First-principles data

According to LDA, TlBi (space group Pm-3m) has a cell volume per atom of 29.1 Å³ per atom.
At the PBE+D3 level, monoclinic Cd3HgS3Se (space group Pm, No. 6) (-1.5% uniaxial strain parallel to [001]) shows a cell volume per atom of 26.2 Å³ per atom.
At the r2SCAN+D3(BJ) level, monoclinic WHf2ZrS5Se3 (space group Pm, No. 6) shows a cell volume per atom of 22.1 Å³ per atom.
At the PBE+D3(BJ) level, monoclinic WMoS2Te2 (space group Pm, No. 6) (+1.6% uniaxial strain parallel to [010]) shows a cell volume per atom of 21.5 Å³ per atom.
At the PBEsol level, trigonal CrMoCN (space group P3m1, No. 156) (biaxially strained by +2% in the (0001) plane) shows a cell volume per atom of 11.1 Å³ per atom.
According to LDA, trigonal HfZrBr3Cl3 (space group P31m, No. 157) has a cell volume per atom of 25.9 Å³ per atom.
According to r2SCAN, kesterite copper zinc tin selenide has a cell volume per atom of 23.1 Å³ per atom. Measurements on Cu2ZnSnSe4 (I-42m) find a volume of 22.93 Å³/atom (diffraction).
At the PBEsol level, RuAl3 (space group P42/mnm) shows a cell volume per atom of 17.2 Å³ per atom.
At the PBE+D3(BJ) level, zinc-blende cadmium(II) sulfide (space group F-43m, No. 216) shows a cell volume per atom of 25.1 Å³ per atom. When it is measured, the volume is 24.81 Å³/atom (diffraction).
According to PBEsol, SiSn (space group P63mc) (started as P63mc (form 1)) has a cell volume per atom of 26.9 Å³ per atom.
According to PET-OMAD-S (machine-learned potential), trigonal Mg3Zn2CdS3Se3 (space group P31m, No. 157) has a cell volume per atom of 23.4 Å³ per atom.
According to GFN1-xTB (tight binding), monoclinic Bi3SbTe6 (space group Cm, No. 8) has a cell volume per atom of 30.3 Å³ per atom.
According to MACE-MPA-0 (machine-learned potential), trigonal mercury cadmium zinc oxide HgCd2ZnO4 (space group P3m1, No. 156) has a cell volume per atom of 16.2 Å³ per atom.
According to Stillinger-Weber (force field), Zn2SSe (space group P-4m2) (-1.5% biaxial strain in the (100) plane) has a cell volume per atom of 21.2 Å³ per atom.
According to r2SCAN, rock-salt strontium monoxide (space group Fm-3m, No. 225) (at a pressure of 10 GPa) has a cell volume per atom of 15.8 Å³ per atom. Experiment gives SrO (Fm-3m) at ambient pressure a volume of 17.18 Å³/atom (diffraction).
At the MACE-MPA-0 (machine-learned potential) level, monoclinic Ga5AlP5As (space group Cm, No. 8) (at a pressure of 1 GPa) shows a cell volume per atom of 20.9 Å³ per atom.
According to MACE-MPA-0 (machine-learned potential), monoclinic iridium platinum nickel silicide IrPt2NiSi4 (space group Pm, No. 6) (biaxially strained by -0.75% in the (100) plane) has a cell volume per atom of 14.2 Å³ per atom.
According to PBE, tetragonal titanium cobalt antimonide Ti5CoSb2 (space group I4/mcm, No. 140) (biaxially strained by -3% in the (100) plane) has a cell volume per atom of 16.8 Å³ per atom.
At the PBE level, cubic intermetallic Cu2NiSn (space group Fm-3m, No. 225) shows a cell volume per atom of 14.1 Å³ per atom. Experimentally, it has a volume of 13.26 Å³/atom (diffraction).
According to rigid-ion Morse (force field), orthorhombic barium calcium zirconium oxide BaCaZr2O6 (space group Imm2, No. 44) has a cell volume per atom of 14.0 Å³ per atom.
At the PBEsol level, hexagonal TaC (tantalum(IV) carbide) (space group P6_3/mmc, No. 194) shows a cell volume per atom of 12.9 Å³ per atom. In experiments on TaC (Fm-3m), the volume is 11.04 Å³/atom (diffraction).
At the r2SCAN+D3(BJ) level, orthorhombic tantalum tungsten sulfide TaW3S8 (space group Pmm2, No. 25) (biaxially strained by -1% in the (010) plane) shows a cell volume per atom of 18.0 Å³ per atom.
At the MACE-MPA-0 (machine-learned potential) level, monoclinic Cd4HgS2Te3 (space group Cm, No. 8) (biaxially strained by -2% in the (100) plane) shows a cell volume per atom of 31.6 Å³ per atom.
According to PBEsol, monoclinic intermetallic Au3Ag2Sn (space group C2/m, No. 12) has a cell volume per atom of 17.9 Å³ per atom.